Calculated properties

Ru2NbTi (#225), (110)-oriented surface, slab thickness = 8.7 Å by DFT-LDA (remark: doubtful) -> average DOS within approximately ±0.2 eV of the Fermi level 0.715 states/eV per atom
ferroelectric LiTaO3 (R3c), neutral Li vacancy, 40-atom cell by GGA-PBE -> average nearest-neighbor outward relaxation at the defect site 0.111 Å, max. displacement of host atoms 0.147 Å
Al5GaAs6 (#25), sulfur atom occupying an arsenic lattice site (site 2 of 4), site fraction 1/12 by GGA-PBEsol -> energy of substitution 0.13 eV
wurtzite MgTe by r²SCAN -> cell volume per atom 33.7 Å3/atom [lab value: volume 32.42 Å³/atom (diffraction)]
Zn3Li (#194) by GGA-PBEsol -> cell volume per atom 13.6 Å3/atom
Pb3Si2GeC6 (#157) by GGA-PBEsol -> CBM effective mass 0.13 m₀
B3AlN4 (#156), (11-20)-oriented surface, slab thickness = 5.4 Å by DFT-LDA -> electron affinity (EA) 3.41 eV
B3 BeSe by GGA-PBE -> total (electronic + ionic) dielectric constant 7.8
willemite-II Si3N4, indium atom occupying a silicon lattice site, In doping level: 16.7% by TASK -> net spin magnetic moment per cell 1 μB, maximum spin magnetic moment on a single atom 0.079 μB
NiAs-type AlAs, neutral arsenic vacancy, supercell size: 72 atoms, chemical potential limit: As-rich by SevenNet-l3i5 (machine-learned potential) -> formation energy E_f 1.38 eV
Mg3CdSeTe3 (#25) by GGA-PBE -> calculated widest gap in the density of states around E_F 1.696 eV, calculated energy gap between occupied and unoccupied states 1.696 eV
GaInS2 (#186), isolated sheet, 3-layer slab by HSE06@PBE -> calculated E_gap 1.94 eV
delafossite LaCuO2 (R-3m), (11-20) surface, 7.7 Å film by r²SCAN -> E_vac − E_VBM 3.71 eV
PbGe11 (#156), neutral germanium vacancy (site 5 of 11), simulation box of 48 atoms by r²SCAN -> average nearest-neighbor outward relaxation at the defect site -0.165 Å, max. displacement of host atoms 0.412 Å
Mo2W (#69), (010)-oriented surface, slab thickness = 11.1 Å by GGA-PBEsol -> surface energy σ 3.24 J/m²
SnSSe (#12), isolated sheet, 3-layer slab by PBE0@PBE -> calculated E_g (direct) 2.502 eV
Sn4PbSe5 (#139), (100)-oriented surface, slab thickness = 8.5 Å by GGA-PBE (remark: doubtful: it includes the strain energy of another functional's geometry) -> surface energy σ 0.21 J/m²
CaI2 (#58), (001)-oriented surface, slab thickness = 9.1 Å by GGA-PBEsol -> calculated E_gap 3.81 eV [lab value: bulk CaI2 (P-3m1): band gap 6.0 eV]
CsCl-type HgLi (#221), (110)-oriented surface, slab thickness = 11.5 Å by GGA-PBEsol -> surface energy σ 0.64 J/m²
SnSi5 (#156) by PBE0 (remark: doubtful) -> calculated widest gap in the density of states around E_F 1.306 eV, calculated energy gap between occupied and unoccupied states 1.306 eV
MnFe2 (#164), (0001)-oriented surface, slab thickness = 17.9 Å by GGA-PBEsol (remark: not the ground state; doubtful) -> work function φ 5.06 eV
VTaO4 (Cmmm), (100) surface, 13.1 Å film by GGA-PBEsol -> surface energy σ 0.99 J/m²
SnMn2W (#225), titanium atom occupying a tungsten lattice site, Ti doping level: 12.5% by GGA-PBE -> lattice parameter a 6.096 Å, ⟨d⟩ from the doped site to its 8 NNs 2.677 Å, change in cell volume per atom 0.083 %
BiPd4Ba2As3 (#107) by WC -> average DOS within approximately ±0.4 eV of the Fermi level 0.530 states/eV per atom
Al2TeSe, sheet by GGA-PBE (remark: doubtful) -> E_vac − E_VBM 5.32 eV
θ-Al2O3, (100)-oriented surface, slab thickness = 5.8 Å by r²SCAN -> E_vac − E_VBM 7.31 eV
BN (#42), isolated sheet, 4-layer slab by r²SCAN -> harmonic average of the effective mass of holes over crystal directions 0.736 m₀
V2ZrHfS8 (#1) by HSE -> net magnetic moment μ 0.17 μB per atom
AgSe (#216), (110)-oriented surface, slab thickness = 4.2 Å by GGA-PBE -> average DOS within approximately ±0.2 eV of the Fermi level 1.145 states/eV per atom
wurtzite ZnS (P63mc), (10-10) surface, 6.6 Å film by GGA-PBE (remark: doubtful: it includes the strain energy of another functional's geometry) -> surface energy σ 0.37 J/m²
BiSbSeTe2 (#8), neutral antimony vacancy (site 1 of 2), 30-atom simulation cell, with respect to the elemental phases by rev-vdW-DF2 -> formation energy E_f 1.93 eV
GeBi2Te4 (R-3m) by HSE06@PBE -> calculated widest gap in the density of states around E_F 0.852 eV, calculated energy gap between occupied and unoccupied states 0.852 eV [lab value: band gap 0.19 eV (trigonal)]